Calculated properties

Within EAM (force field), PtCoFe14 (I4/mmm) is found to have a bulk modulus B of 186 GPa.
Within MACE-MPA-0 (machine-learned potential), C15 Pt2Pu is found to have a bulk modulus B of 158 GPa.
Within optPBE-vdW, Cd2CaAsSb (P3m1) is found to have a bulk modulus B of 43 GPa.
Pd12Pt3Fe (P4/mmm) was studied in MACE-MPA-0 (machine-learned potential), where its bulk modulus B equals 176 GPa.
Li2CdSn (Fm-3m) (on the lattice of Li2CdGe) was studied in SevenNet-0 (machine-learned potential), where its bulk modulus B equals 60 GPa.
Within PBEsol, TmCsO2 (R-3m) (on the lattice of RbTmO2) is found to have a bulk modulus B of 121 GPa.
Within HSE06, AlInB2N4 (I-42m) is found to have a bulk modulus B of 253 GPa.
In5AlP3Sb3 (Amm2) was studied in MACE-MPA-0 (machine-learned potential), where its bulk modulus B equals 52 GPa.
Within r²SCAN, MnPt5Ga4 (P4/mmm) is found to have a bulk modulus B of 185 GPa.
Within r²SCAN, Cu4AuY (F-43m) is found to have a bulk modulus B of 131 GPa.
Pt2ZnGa2 (P-3m1) was studied in PBEsol, where its bulk modulus B equals 157 GPa.
CdMg (Pmma) was studied in PBEsol, where its bulk modulus B equals 51 GPa.
When B13C2 (R-3m) is measured, the bulk modulus is 239 GPa (trigonal boron carbide, ordered, single crystal, 293 K, single-crystal XRD in diamond anvil cell). B13C2 (R-3m) was studied in HSE06, where its bulk modulus B equals 232 GPa.
PdLi2Sr (Cmcm) was studied in PET-OMat-S (machine-learned potential), where its bulk modulus B equals 26 GPa.
Within HSE06, GaIn2Zr3 (P4/mmm) is found to have a bulk modulus B of 106 GPa.
MoSi7C8 (P3m1) was studied in PET-OMat-S (machine-learned potential), where its bulk modulus B equals 209 GPa.